Calculated properties

Formula; Space group; Case; Method; Remark; Result; experimental value
HfSiC2; R3m; (11-20) surface, 8.3 Å film; RPBE; -; calculated smallest valence-to-conduction band gap at the same k-point 0.883 eV; -
NbP2Ta; Cm, No. 8; neutral hydrogen interstitial, simulation box of 36 atoms; r2SCAN; -; N(E) within ~0.4 eV of E_F 0.199 states/eV per atom; -
β-InSe; P63/mmc; sheet, 1 layer; r2SCANh+D4; -; calculated bandgap energy 2.64 eV; bulk InSe (P63/mmc): band gap 1.27 eV (300 K, optical absorption)
InO3Sc; C2/m, No. 12; -; PW91; -; directionally averaged hole effective mass (harmonic mean) 2.721 m0; -
NiAs-type NiSe; -; (10-10) face, 12.6 Å thick film; r2SCAN; -; specific surface energy 0.53 J/m²; -
Al2Mg; P-3m1, No. 164; -; SevenNet-l3i5 (machine-learned potential); -; volume per atom 18.6 A^3/atom; -
A15 GaNb3; -; substitutional tungsten on the niobium site, on 1 of 24 sublattice sites; PBE; -; "a 5.168 Å; mean dopant-site bond length (CN = 14) 2.980 Å; volume change per atom -0.456 %"; -
Al2NbO8Ta; Cm, No. 8; -; PBE; -; ΔE_f -2.66 eV/atom; -
Bi2O2Te; I4/mmm, No. 139; (101) face, 7.7 Å thick film; PBE+D4; -; electron affinity 3.29 eV; -
AlAsGaN; P3m1, No. 156; (11-20) face, 5.3 Å thick film; PBEsol; -; calculated bandgap energy 0.82 eV; -
Cu3Sn; P63/mmc, No. 194; -; PBEsol; -; "a 5.492 Å; c 4.238 Å; mass density 9.281 g/cc; average nearest-neighbor distance ⟨d_NN⟩ 2.602 Å; shortest nearest-neighbor distance 2.566 Å"; Cu3Sn (orthorhombic Cu3Ti type, Pmmn): density 8.9 g/cm³
Al2GaInP4; P3m1, No. 156; neutral phosphorus-on-indium antisite defect, 32-atom supercell, elemental reference states; PBEsol; -; energy of formation 1.67 eV; -
HgS2Zn; P63mc, No. 186; (10-10) face, 6.8 Å thick film; HSE06; -; electron affinity 4.17 eV; -
skippenite (Bi2Se2Te); -; two-dimensional (2D) nanosheet, number of layers: 1; HSE06@PBE; -; electron affinity 4.50 eV; -
AlAs4Ga4P; Imm2, No. 44; (100) face, 4.0 Å thick film; r2SCAN; doubtful: the k-points may have missed a band edge, or a crossing of bands; electron affinity 3.59 eV; -
MgNaO4V; Cmcm, No. 63; -; PW91; doubtful: it includes the strain energy of another functional's geometry; ΔE_f -2.47 eV/atom; -
β-O7Si2Y2; -; (110) face, 16.3 Å thick film; HSE06@PBE; -; ionization potential 7.64 eV; -
HfNi2Si2; I4/mmm, No. 139; (100) face, 3.7 Å thick film; PBEsol; -; E_vac − E_F 4.49 eV; -
CsK3S4Se2; Cm, No. 8; -; PET-OMAD-S+D3(BJ) (machine-learned potential); -; "polycrystalline transverse sound velocity 1.995 km/s; Debye temperature (elastic) 222.1 K"; -
zinc-blende CdSe; F-43m, No. 216; (110) face, 8.8 Å thick film; revPBE; -; electron affinity 4.23 eV; CdSe (P63mc): electron affinity 4.95 eV (approximate value)
LaSb; -; (001) slab, t ≈ 13 Å, outermost La atoms replaced with Lu; HSE06; -; calculated bandgap energy 0.00 eV; -
AlCdGaSe4; I-4, No. 82; -; LAK; -; ΔE_f -0.87 eV/atom; -
HgO3Zn2; Cm, No. 8; -; PBEsol; -; "mass density 7.813 g/cc; average nearest-neighbor distance ⟨d_NN⟩ 1.998 Å; a 17.40 Å; lattice parameter b 3.289 Å; c 5.915 Å; conventional unit cell angle β 107.7 °"; -
CInTi2 MAX phase; -; -; PBE; -; "a 3.145 Å; c 14.21 Å"; a = 3.13, c = 14.06 Å (MAX phase)